DFT results

fcc gold | r2SCAN | cell volume per atom 18 Å^3/atom; vs measured: volume 16.88 Å³/atom (293 K, diffraction)